First-principles data

formula; symmetry; system; method; remark; result; experiment
o-Zr3N4; -; (101) facet; r²SCAN+D4; -; surface formation energy 1.9 J/m^2; -
wurtzite CdO; -; -; DFT-r2SCAN; -; cell volume per atom 16 Å3/atom; CdO (Fm-3m): volume 12.95 Å³/atom (diffraction)
OsHg7Cu16Si8Te24S8; #8; -; r²SCAN+rVV10; -; cell volume per atom 25 Å3/atom; -
pseudowollastonite-type SrGeO3; #15; -; DFT-HSE06; -; formation enthalpy -2.4 eV/atom; -
NiMg2Sc; #63; -; DFT-r2SCAN; -; "modulus of rigidity (G) 24 GPa; Young's modulus (Y) 63 GPa"; -
CrNi2Se4; #74; -; DFT-r2SCAN; -; cell volume per atom 19 Å3/atom; -
As4S5; P21/m; Ga on As's site; r²SCAN+rVV10, against HSE06's band edges; -; "acceptor level position above Ev 2.16 eV; deepest defect level measured from the nearest band edge 0.37 eV"; -
BaLa2Ru; R-3m; -; DFT-r2SCAN; -; compression modulus 21 GPa; -
Zr3Tm4O12; #2; -; DFT-r2SCAN; -; cell volume per atom 13 Å3/atom; -
AlY3N; #221; -; DFT-PBEsol; -; cell volume per atom 21 Å3/atom; -
Zn2Cu4Y; #139; -; r²SCAN+rVV10; -; "modulus of rigidity (G) 44 GPa; Young's modulus (Y) 117 GPa"; -
Mo15Rb3Se17; #176; -; DFT-r2SCAN; -; "modulus of rigidity (G) 16 GPa; Young's modulus (Y) 41 GPa"; -
Sr2CuFeO6; P4/mmm; -; DFT-HSE06; -; calculated electronic band gap 0.0 eV; -
TaY4N5; #79; -; DFT-r2SCAN; -; compression modulus 168 GPa; -
Cs2GeTe4; #62; -; G0W0@r²SCAN (with r²SCAN's spin-orbit coupling added); -; smallest vertical gap minus band gap by single-shot GW including spin-orbit effects 0.03 eV; -
spinel MgEr2Se4; -; -; r²SCAN+rVV10; -; compression modulus 61 GPa; -
SnHgCu2Te2Se2; #5; (100) facet; RPBE; relaxed again to a volume 10% larger than its try's; adsorption energy of CO calculated with the RPBE functional -0.37 eV; -
Ba2ZnMoO6; Fm-3m; -; DFT-HSE06; -; "calculated direct band gap 3.69 eV; calculated electronic band gap Eg with SOC included 3.60 eV"; -
Cd2TeS; Pmc21; -; r²SCAN+rVV10; -; formation enthalpy -0.6 eV/atom; -
YRhCd2; Cmcm; (130) surface; DFT-r2SCAN; -; surface formation energy 1.1 J/m^2; -
Ca3PbSe4; Pmmm; gap: HSE06, wavelength: 589, thickness: 500; an independent-particle absorption spectrum (r²SCAN, shifted to HSE06's gap); -; "calculated absorption onset offset E_onset − Eg 0.14 eV; real part of the complex refractive index at 589 nm 2.93; Δn at 589 nm 0.570"; -
Sr3As4; #43; (101) facet; r²SCAN+rVV10; -; surface formation energy 0.7 J/m^2; -
MoNaRb2Cl6; #225; -; r²SCAN+U+rVV10; -; "maximum atomic magnetic moment μ_max 2.13 Bohr magnetons; μ_0M_s 0.00 T; energy change from FM to the most stable non-FM ordering -3 meV per magnetic atom"; -
MgAg2SiS4; #121; -; r²SCAN+rVV10; -; lowest E_f (antisite pair) 0.25 eV; -
Ge4Se3S; Pmn21; -; DFT-r2SCAN; -; "crystallographic density Dx 5.03 g/cm³; formation energy with respect to competing phases 94 meV/atom; E_coh per atom 3.42 eV/atom"; -
monoclinic AgSbS2; #15; face: (0 0 1), atoms: as cut; a search for surface states (r²SCAN+rVV10); -; "calculated energy range of the band gap covered by surface states 0.87 eV; calculated in-gap extent of occupied surface states above the bulk VBM 0.22 eV; calculated in-gap extent of unoccupied surface states below the bulk CBM 0.65 eV"; -
TaZr2C3; #139; -; DFT-PBEsol; -; formation enthalpy -0.9 eV/atom; -
Sr16MgGe14ReO48; #225; -; r²SCANh; -; cell volume per atom 11 Å3/atom; -
HfIn2S3; #11; -; DFT-HSE06; -; calculated electronic band gap 0.6 eV; -
FeGeSi30; #1; cadmium interstitial (Cd(i)); r²SCAN, against HSE06's band edges; -; "donor level below the CBM 0.53 eV; deepest defect level measured from the nearest band edge 0.53 eV"; -
V2MnO4; #227; -; DFT-r2SCAN; -; "crystallographic density Dx 4.82 g/cm³; formation energy with respect to competing phases -38 meV/atom; E_coh per atom 5.89 eV/atom"; density 4.76 g/cm³ (cubic spinel, pycnometry)
In6MoO12; R-3; Ni on In's site; r²SCAN, against HSE06's band edges; -; "donor level below the CBM 2.36 eV; acceptor level position above Ev 2.08 eV; deepest defect level measured from the nearest band edge 1.59 eV"; -